rhombohedral Na3Tl3MnBr8 [R-3m, #166] was studied in DFT-HSE06, where its max. abs. magnetic moment per Mn atom (within atomic spheres) equals 4.59 μ_B.

tetragonal ordered Ni3In0.5Al0.5 [P4/mmm, #123] was studied in DFT-r2SCAN, where its mean atoms-in-molecules (AIM) charge on Ni equals -0.43 e, its mean atoms-in-molecules (AIM) charge on In equals 0.55 e and its mean atoms-in-molecules (AIM) charge on Al equals 2.02 e.

Within r²SCAN+rVV10, triclinic C24H26N2O14Zn2 [P-1, #2] is found to have a calculated VBM–CBM gap of 1.63 eV.

tetragonal Au2Zn2In [P4/mbm, #127] was studied in DFT-r2SCAN, where its free-carrier plasma frequency equals 7.14 eV, its root mean square (RMS) electron velocity on the Fermi surface equals 11.5 ×10⁵ m/s, its figure of merit ρ_0λ equals 11.5 ×10⁻¹⁶ Ω m², its min. plasma freq. equals 7.08 eV, its maximum Drude plasma frequency equals 7.17 eV and its best-axis ρλ equals 11.2 ×10⁻¹⁶ Ω m².

trigonal Mn2AtBr3 [P-3m1, #164] was studied in r²SCAN+U+rVV10, where its conduction-band effective mass parallel to the ab plane equals 1.2 m0.

Within r²SCAN+rVV10, rhombohedral CrHf3S8 [R-3m, #166] is found to have a heat of formation of -1.49 eV per atom.

Within r²SCAN+rVV10, orthorhombic Tl2MgCl3F [Immm, #71] is found to have a calculated E_g^dir of 2.96 eV and a calculated band gap in the presence of spin-orbit coupling of 2.45 eV.

Within DFT-r2SCAN, PtGe2 [P-1] is found to have a Pt 5d electron count per atom (filled states) of 8.9, a centroid of the occupied Pt 5d PDOS (E_F = 0) of -4.39 eV, a Ge 4s electron count per atom (filled states) of 1.5, a centroid of the occupied Ge 4s PDOS (E_F = 0) of -8.64 eV, a Ge 4p electron count per atom (filled states) of 2.5 and a centroid of the occupied Ge 4p PDOS (E_F = 0) of -4.31 eV.

tetragonal Ti4Co5In [P4/mmm, #123] was studied in DFT-r2SCAN, where its interband ε_2 at 0.5 eV equals 45, its interband ε_2 at 0.75 eV equals 24, its interband ε_2 at 1 eV equals 12, its interband ε_2 at 1.25 eV equals 14, its interband ε_2 at 1.5 eV equals 17 and its interband ε_2 at 2 eV equals 21.

Within DFT-r2SCAN, orthorhombic BaFe3Sn6 [Cmcm, #63] is found to have a heat of formation of -0.06 eV per atom.

Within r²SCAN+rVV10, monoclinic C14H22 [P2_1/c, #14] is found to have a V/N of 8.0 Å³/atom. As measured, it has a volume of 8.55 Å³/atom (173 K, diffraction).

Within DFT-r2SCAN, trigonal ordered Ba0.5Sr0.5ZnOSe [P3m1, #156] is found to have a modulus of rigidity of 27.6 GPa, a Young's modulus of elasticity of 71.6 GPa, a Poisson ratio of 0.30, a mass per unit volume of 5.19 g/cm3, a bulk modulus of 58.0 GPa and a universal anisotropy index A^U of 0.08.